Simulation summary

| formula | symmetry | case | method | remark | total magnetic moment per atom [μ_B/atom] | experimental value |
|---|---|---|---|---|---|---|
| MnCu2 | Pnma | +4.5% uniaxial strain along [100] | PBE | - | 0.00 | - |
| hexagonal VBaSe$_{3}$ | - | ferromagnetic (0001) planes stacked antiferromagnetically | PBE | - | 0.00 | - |
| Ni$_{3}$Pd$_{2}$Fe$_{4}$Mn | #99 | +2.25% strain along [100], no Poisson relaxation | PBE | - | 1.76 | - |
| NiCo$_{3}$Fe$_{4}$ | #65 | [010] axis strained uniaxially by +1.5% | PBE | - | 2.12 | - |
| Nb$_{2}$MnO$_{7}$ | #8 | - | r2SCAN | - | 0.09 | - |
| Co6Ge2Si | P-6 | on the lattice of Pt6Ge2Si | PBEsol | - | 0.69 | - |
| Na2Li2MnO4 | Cmcm | - | PBE+U | - | 0.33 | - |
| RhPt2Ni | P3m1 | - | LDA | - | 0.45 | - |
| Fe2MoO4 | Imma | - | PBE+U | - | 0.29 | Fe2MoO4 (inverse spinel, Fd-3m): saturation moment per atom 0.0257 μB (0 K) |
| rhombohedral CrBr$_{3}$ | - | [1$\bar{1}$00] axis strained uniaxially by -1.5% | LDA | - | 0.75 | unstrained CrBr3 (rhombohedral layered, R-3): saturation moment per atom 0.769 μB (single crystal, 2 K, SQUID magnetometry) |
| La2TiCoO6 | Fm-3m | at 8 GPa | PBEsol | - | 0.10 | - |
| CoRu$_{2}$Ba$_{6}$O$_{12}$ | #8 | - | PBE+U | - | 0.14 | - |
| Rh$_{5}$Gd$_{3}$B$_{2}$ | #127 | - | PBE+U | - | 2.13 | - |
| VTa$_{3}$S$_{10}$ | #99 | - | revPBE | - | 0.07 | - |
| B2 TmMg | Pm-3m | - | LDA | - | 0.57 | - |
| NbZr$_{4}$CrN$_{6}$ | #164 | in the CrTi$_{4}$NbN$_{6}$ lattice | optB86b-vdW | - | 0.14 | - |
| SnRuBa$_{2}$O$_{6}$ | #123 | (001) biaxial strain, ε = +1% | r2SCAN | doubtful | 0.21 | - |
| Zr2VRu3Si3 | Amm2 | - | PBE | - | 0.15 | - |
| VPt3S8 | P2/m | on the lattice of VPt3Se8 | PBE | - | 0.11 | - |
| CoO2 | - | sheet | PBEsol | - | 0.33 | - |
| MnS | #194 | - | PW91 | - | 0.00 | - |
| CuPt$_{2}$Fe | #47 | [010] axis strained uniaxially by -1% | PBE | - | 0.00 | - |
| Ga$_{2}$Bi$_{2}$V$_{2}$O$_{9}$ | #55 | - | PBE+U | - | 0.00 | - |
| Co$_{2}$Sr$_{3}$O$_{5}$F$_{2}$ | #139 | - | r2SCAN | - | 0.58 | - |
| Co$_{3}$GdB$_{2}$ | #191 | +3% strain along [0001], no Poisson relaxation | r2SCAN | - | 1.29 | unstrained Co3GdB2 (P6/mmm): saturation moment per atom 1.15 μB |
| NiCo$_{5}$Fe$_{2}$ | #123 | [001] axis strained uniaxially by +2% | MS2 | - | 1.83 | - |
| Ni$_{2}$Pd | #71 | - | PBEsol | - | 0.58 | - |
| Cr$_{2}$ZnO$_{4}$ | #141 | (001) biaxial strain, ε = +2.25% | LDA | - | 0.00 | - |
| PdPtFe$_{2}$ | #47 | in the Fe$_{2}$PtNi lattice | PBEsol | - | 1.55 | - |
| TiSTe | #164 | in the MoSTe lattice | r2SCAN+rVV10 | - | 0.10 | - |
| AlInFe$_{4}$B$_{4}$ | #65 | - | PBEsol | not the ground state | 0.44 | - |
| TiFe$_{2}$O$_{5}$ | #63 | (100) biaxial strain, ε = +1.5% | PBEsol | - | 0.00 | - |